First-principles data

Calculations on a sheet of GaS with DFT-PBEsol yield an average two-dimensional elastic modulus E_2D of 81.64 N/m.
With DFT (LDA), we obtain for AuO2 (Fmmm) (started as Fmmm (form 1)) an electronic density of states near the Fermi level (within about 0.2 eV) of 0.806 states/eV per atom and a mean Fermi velocity ⟨v_F⟩ of 2.396 10⁵ m/s.
With PBE+D3(BJ), we obtain for wurtzite magnesium telluride a volume of 33 Å³/atom. Measurements on it find a volume of 32.42 Å³/atom (diffraction).
With DFT-PBEsol, we obtain for a two-dimensional (2D) nanosheet of Bi2PCl2I a conduction band minimum below the vacuum level of 3.9 eV.
Calculations on cubic Ge2Si (Fm-3m, no. 225) with DFT-PBE (remark: without LO-TO splitting) yield an ω_max(Γ) of 215 1/cm.
Calculations on Sr2ZnWO6 (Fm-3m) with rev-vdW-DF2 yield a calculated E_g (direct) of 3.215 eV.
With DFT-r2SCAN, we obtain for tetragonal Ti2TaNbRu4 (P4/mmm, no. 123) (under uniaxial strain of +2% in the [110] direction, other dimensions fixed) (remark: doubtful) an electronic density of states near the Fermi level (within about 0.2 eV) of 0.791 states/eV per atom.
With PET-OMat-S (machine-learned potential), we obtain for tetragonal BaLa2HfO6 (P4/mmm, no. 123) a lowest ω_opt(Γ) (< 0 if imaginary) of -274.6 1/cm.
With DFT-PBEsol, we obtain for tetragonal Ge5Sn (I-4m2, no. 119) (uniaxial [001] strain of +1.5%) a mean lateral strain ε_lat of -0.428 %.
With revPBE, we obtain for LuVAg (Fmm2) (remark: doubtful: it includes the strain energy of another functional's geometry) an E_f of 0.2 eV per atom.
Calculations on tetragonal K3ZnH5 (I4/mcm, no. 140) (+1.5% (100) biaxial strain) with PBE+D3(BJ) yield a calculated E_g (direct) of 3.762 eV.
With HSE03, we obtain for a sheet of Cd2SeTe a calculated band gap of 0.0 eV.
Calculations on Pb4SnTe5 (I4/mmm) with DFT-PBE yield a hole effective mass m_h* harmonically averaged over directions of 0.105 m0, a G_H of 25.42 GPa, a Young's modulus (Voigt–Reuss–Hill average) of 62.60 GPa, a C11 of 71.19 GPa and a C12 of 40.66 GPa.
With DFT-PBEsol, we obtain for trigonal CrWSb2 (P-3m1, no. 164) a net magnetic moment μ of 0.9 Bohr magnetons per atom.
With DFT-PBEsol, we obtain for tetragonal Sr2NbTiO6 (I4/m, no. 87) a volume of 12 Å³/atom.
With rigid-ion Morse (force field), we obtain for cubic Ba2ZrTiO6 (Fm-3m, no. 225) (uniaxial [001] strain of +2%) a volume of 14 Å³/atom.
With SevenNet-l3i5 (machine-learned potential), we obtain for cubic LiMgF3 (Pm-3m, no. 221) a volume of 12 Å³/atom.
Calculations on LaAlTa2S8 (Cm) (-2% biaxial strain in the (001) plane) with PET-OMat-S (machine-learned potential) yield a strain energy of 5.980 meV per atom and a mean in-plane stress σ_∥ (positive = tensile) of -1.984 GPa.
With rigid-ion Morse (force field), we obtain for trigonal MnZnO2 (P3m1, no. 156) a G_H of 27.00 GPa, a Young's modulus (Voigt–Reuss–Hill average) of 75.01 GPa, a C11 of 155.7 GPa, a C12 of 103.7 GPa, a C13 of 93.96 GPa and a C33 of 129.3 GPa.
Calculations on tetragonal Sn2BiTaO6 (I4/m, no. 87) with DFT (LDA) yield a hole effective mass m_h* harmonically averaged over directions of 0.456 m0.
With PBE+U, we obtain for monoclinic MnNb2O7 (Cm, no. 8) a maximum local spin moment of 3.290 Bohr magnetons.
With DFT-PBEsol, we obtain for cubic K2AuMnF6 (Fm-3m, no. 225) (at the lattice parameters of K2AgMnF6) an electronic density of states near the Fermi level (within about 0.2 eV) of 0.133 states/eV per atom, a spin polarization near the Fermi level of 100 % and a maximum local spin moment of 3.328 Bohr magnetons.
With DFT-PBEsol, we obtain for rhombohedral sodium lanthanum oxide (R-3m, no. 166) a crystal density of 5.065 g/cm^3, an average distance from each atom to its closest neighbor of 2.472 Å, a unit-cell edge length a of 3.645 Å, a cell parameter along the c axis of 16.57 Å and an average distance from the La site to its 6 nearest neighbors of 2.422 Å.
Calculations on MgSiN2 (P3m1) (+0.5% biaxial strain in the (0001) plane) with RPBE (remark: without LO-TO splitting) yield an ω_max(Γ) of 1010 1/cm. In the lab, unstrained MgSiN2 (wurtzite-derived orthorhombic, Pna21) shows a highest zone-centre phonon of 1026 cm⁻¹ (powder, Raman).
Calculations on trigonal HfSnS4 (P-3m1, no. 164) (-1.2% (0001) biaxial strain) with PW91 yield a calculated E_g (direct) of 1.531 eV.
With DFT-r2SCAN, we obtain for orthorhombic FeCr2O5 (Amm2, no. 38) a net magnetic moment μ of 0.6 Bohr magnetons per atom.
Calculations on trigonal MgHgSe2 (P3m1, no. 156) with r2SCAN+D4 yield a G_H of 14.73 GPa, a Young's modulus (Voigt–Reuss–Hill average) of 40.32 GPa, a C11 of 72.56 GPa, a C12 of 44.61 GPa and a C13 of 35.91 GPa.
Calculations on cubic indium arsenide (Pa-3, no. 205) with PBE+D3(BJ) yield a volume of 26 Å³/atom. In experiments on InAs (F-43m), the volume is 27.79 Å³/atom (diffraction).
With DFT-r2SCAN, we obtain for a sheet of GaSe (+1.5% uniaxial strain along a shortest lattice vector) (remark: without LO-TO splitting) an ω_max(Γ) of 306 1/cm.
Calculations on orthorhombic Ga4P2AsSb (Amm2, no. 38) (uniaxial [100] strain of +1.5%) with DFT-r2SCAN yield a strain energy of 1.880 meV per atom and a uniaxial stress (tension positive) of 1.755 GPa.
Calculations on hexagonal tin dioxide (P6222, no. 180) with r2SCAN+D3(BJ) (remark: doubtful) yield a hole effective mass m_h* harmonically averaged over directions of 6.497 m0.
With DFT-PBEsol, we obtain for In2ScGa2AlN6 (Cm) (-0.5% uniaxial strain along [001]) a hole effective mass m_h* harmonically averaged over directions of 1.182 m0, a strain energy of 0.193 meV per atom and a uniaxial stress (tension positive) of -0.905 GPa.